First-principles data

PBE+U run on orthorhombic CrCsO₄Tm (space group Imm2, orthorhombic) finished: a-axis length = 6.220 Å, lattice parameter b = 9.623 Å, unit-cell parameter c = 10.49 Å
optB88-vdW run on rock-salt SnSe (space group Fm-3m) finished: aggregate compressional wave velocity VP = 3.897 km/s, transverse wave speed cT in a polycrystalline solid = 2.243 km/s, Debye characteristic temperature from elastic data = 242.1 K [experiment: SnSe (Pnma): longitudinal speed of sound 2730 m/s (ultrasonic pulse echo), transverse speed of sound 1250 m/s (ultrasonic pulse echo); SnSe (phase not stated): Debye temperature 210 K (80 K)]
vdW-DF-cx run on CsAgF3 (space group I4/mcm), +0.8% biaxial strain in the (001) plane finished: mean atomic volume = 17.6 Å^3/atom [experiment: unstrained CsAgF3 (I4/mcm): volume 17.94 Å³/atom (diffraction)]
GGA-PBE run on cubic In₃Na (space group Pm-3m, cubic), in the NaPb₃ lattice (remark: doubtful: the k-mesh, or the interpolation on it, may be too coarse) finished: average DOS within approximately ±0.2 eV of the Fermi level = 0.537 states/eV per atom
PET-OMAD-S (machine-learned potential) run on tetragonal ordered Sn₀.₂₅Si₀.₂₅Ge₀.₅ (space group P-4m2, tetragonal) finished: shear modulus (VRH average) = 28.41 GPa, modulus of elasticity (Hill average) = 73.58 GPa, C11 = 103.9 GPa, C12 = 30.37 GPa, C13 = 45.90 GPa, C33 = 85.98 GPa
DFT-LDA run on Ni (nickel) finished: C12 = 208.9 GPa, C44 = 159.6 GPa, maximum spin magnetic moment on a single atom = 0.643 μ_B [experiment: C12 147 GPa (fcc, single crystal), C44 124.7 GPa (cubic, single crystal, 298 K), ordered moment 0.6 μB (for Ni, reduced to saturation at 0 K)]
GGA-PBEsol run on tetragonal BaMnNbP₂ (space group I-4m2, tetragonal) finished: theoretical density = 5.723 g/cm³, nearest-neighbor distance averaged over all atoms = 2.615 Å, a-axis length = 3.895 Å, unit-cell parameter c = 13.28 Å, mean P-site bond distance (CN = 4) = 2.439 Å
revTPSS run on orthorhombic PtGe₂ (platinum digermanide) (space group Cmce, orthorhombic) finished: average DOS within approximately ±0.4 eV of the Fermi level = 0.319 states/eV per atom
MS2 run on tetragonal N₂PbTi (space group P4/nmm, tetragonal) finished: calculated energy band gap = 0.31 eV
GW (G0W0 from PBE) run on tetragonal SrTiO₃ (STO) (space group P4mm, tetragonal) finished: calculated Eg (direct) = 3.737 eV [experiment: SrTiO3 (cubic perovskite, Pm-3m): smallest direct gap 3.75 eV (Γ-Γ)]
GGA-PBEsol run on Li3NbS4 (space group P-43m) finished: formation energy from the elements = -1.13 eV per atom
revPBE run on rhombohedral ordered K₀.₅Li₀.₅TaO₃ (space group R3, rhombohedral) finished: mean atomic volume = 13.0 Å^3/atom
GGA-PBE run on Hf3ZrO8 (space group P-42m) finished: mean atomic volume = 11.3 Å^3/atom
GGA-PBE run on cubic tricobalt tetroxide, biaxially strained by -4.5% in the (001) plane, cell otherwise fixed finished: magnetic moment per atom = 0.00 Bohr magnetons per atom
GGA-PBE run on rhombohedral Al₁₅La₄V (space group R-3m, rhombohedral) finished: formation energy from the elements = -0.21 eV per atom
PBE+D3 run on coesite (SiO2) (space group C2/c) finished: calculated energy band gap = 6.03 eV [experiment: SiO2 (amorphous): band gap 8.9 eV (approximate)]